CsKHCl [P4mm], +1.2% uniaxial strain along [001]
functional: optB88-vdW
mean atomic volume: 33.3 Å³ per atom

TiNb2MoCo8 [P-4m2]
functional: GGA-PBE
mean density of states in a window of roughly ±0.4 eV centred on EF: 1.536 states/eV per atom
spin polarisation in the vicinity of the Fermi level: -16.61 %
largest single-site spin moment (m_max): 0.724 μB

FeCoB2 [Amm2]
functional: GGA-PBE
mean atomic volume: 7.9 Å³ per atom

orthorhombic carbon disulfide [Ima2, no. 46]
functional: GGA-PBEsol
mean atomic volume: 19.0 Å³ per atom

Cd3HgSeTe3 [R3m]
functional: PET-OMat-S (machine-learned potential)
formation energy from the elements: -0.41 eV atom⁻¹

VSSe, freestanding sheet, isotropic in-plane strain of +0.5%
functional: PBE+U
remark: doubtful
ionization potential (IP): 6.40 eV

cubic strontium titanate
functional: GGA-PBEsol
mean atomic volume: 11.7 Å³ per atom
lab value: volume 11.85 Å³/atom (diffraction)

2H-aluminum nitride, -1.6% equibiaxial strain in (0001)
functional: AM05
mean atomic volume: 10.3 Å³ per atom
lab value: unstrained AlN (P63mc): volume 10.43 Å³/atom (diffraction)

rhombohedral Ti4CrFe2Pt [R3m, no. 160], lattice fixed to that of Ti4CrFe2Ni
functional: GGA-PBE
mean nearest-neighbour distance: 2.490 Å
⟨dNN⟩ (Pt site, 14-fold coordination): 2.782 Å

hexagonal germanium dioxide [P6322, no. 182]
functional: LDA
calculated VBM–CBM gap: 3.04 eV
lab value: GeO2 (rutile, P42/mnm): optical gap 5.35 eV (direct-allowed transition)

H2FeO2, freestanding sheet, isotropic in-plane strain of -0.5%
functional: HSE
total magnetic moment per atom: 0.80 Bohr magnetons per atom

HfSn3O8 [R-3m]
functional: GGA-PBE
calculated density: 5.891 g/cm^3
mean nearest-neighbour distance: 2.124 Å
lattice parameter a: 6.399 Å
c: 15.80 Å
⟨dNN⟩ (O site, 3-fold coordination): 2.125 Å

hexagonal LiTaF3 [P63/mmc, no. 194]
functional: r²SCAN
mean density of states in a window of roughly ±0.2 eV centred on EF: 0.968 states/eV per atom

trigonal WMoN2 [P3m1, no. 156], P3m1 chemical order, 6% hetero-pairs
functional: GGA-PBE
mean density of states in a window of roughly ±0.4 eV centred on EF: 0.367 states/eV per atom

tetragonal yttrium cobaltite [P4mm, no. 99], external pressure of 6 GPa
functional: GGA-PBEsol
lattice parameter a: 3.614 Å
c: 3.810 Å
calculated density: 6.535 g/cm^3
mean nearest-neighbour distance: 1.923 Å
⟨dNN⟩ (Y site, 4-fold coordination): 2.341 Å

orthorhombic In6Ga2Te7S [Amm2, no. 38]
functional: GGA-PBE
formation energy from the elements: -0.30 eV atom⁻¹

α-scandium, +1.5% equibiaxial strain in (10-10)
functional: MACE-MPA-0 (machine-learned potential)
remark: without LO-TO splitting
maximum zone-center phonon frequency (no LO-TO splitting): 214 cm-1
lab value: unstrained Sc (P63/mmc): highest zone-centre phonon 230.5 cm⁻¹ (inelastic neutron scattering)

orthorhombic Ba2TiSnO6 [Amm2, no. 38]
functional: HSEsol
calculated minimum direct band gap: 4.132 eV

ScBa2Ni3O7 [Pmmm], at 8 GPa
functional: HSEsol
calculated VBM–CBM gap: 0.00 eV

rhombohedral Ni3ISn2N [R3m, no. 160]
functional: MACE-MPA-0 (machine-learned potential)
remark: without LO-TO splitting
maximum zone-center phonon frequency (no LO-TO splitting): 478 cm-1

fluorite-type nickel disilicide
functional: r²SCAN+rVV10
mean density of states in a window of roughly ±0.2 eV centred on EF: 0.272 states/eV per atom
mean Fermi speed: 6.697 10⁵ m/s
VRH shear modulus G: 59.11 GPa
isotropic Young's modulus in the Voigt–Reuss–Hill (VRH) scheme: 158.5 GPa
single-crystal elastic constant C11: 208.7 GPa
single-crystal elastic constant C12: 144.1 GPa

orthorhombic Sn2S3Se [Imm2, no. 44]
functional: PBE+D3(BJ)
calculated VBM–CBM gap: 0.54 eV

rock salt lanthanum antimonide
functional: PBE+D3
mean atomic volume: 34.3 Å³ per atom
lab value: volume 34.35 Å³/atom (diffraction)

orthorhombic tin monoxide [Pmn21, no. 31], +2% [001] uniaxial strain, lateral dimensions fixed
functional: HSE06+D3(BJ)
calculated minimum direct band gap: 2.645 eV
lab value: unstrained SnO (P4/nmm): smallest direct gap 2.27 eV